Task: estimate the DFT-PBEsol result for CdCo₄O₅ (I4̄m2).
Answer: atomic volume 11.7 Å³ per atom

Task: estimate the DFT-PBEsol result for GaScN2 (P-4m2).
Answer: atomic volume 12.8 Å³ per atom

Task: estimate the DFT-r2SCAN result for Hf4Ti3N7 (C2/m) (-1% uniaxial strain along [010]).
Answer: atomic volume 10.7 Å³ per atom

Task: estimate the DFT-PBE result for CSi₃ (P3m1) (-1.2% equibiaxial strain in (0001)).
Answer: atomic volume 14.7 Å³ per atom

Task: estimate the DFT-PBEsol result for InCuAu₂Sn₂ (Immm).
Answer: atomic volume 19.8 Å³ per atom

Q: What does DFT-PBE give for tetragonal CsAuCl₃ perovskite (+0.8% strain applied along the [001] axis)?
A: The atomic volume is 33.1 Å³ per atom.
In the lab, unstrained CsAuCl3 (I4/mmm) shows a volume of 30.49 Å³/atom (diffraction).

Task: estimate the DFT-PBEsol result for CoFe (P6̄m2).
Answer: atomic volume 9.8 Å³ per atom
In the lab, CoFe (Pm-3m) shows a volume of 11.66 Å³/atom (diffraction).

Task: estimate the DFT-PBEsol result for B11 TiAg.
Answer: atomic volume 16.6 Å³ per atom
In the lab, TiAg (P4/mmm) shows a volume of 17.17 Å³/atom (diffraction).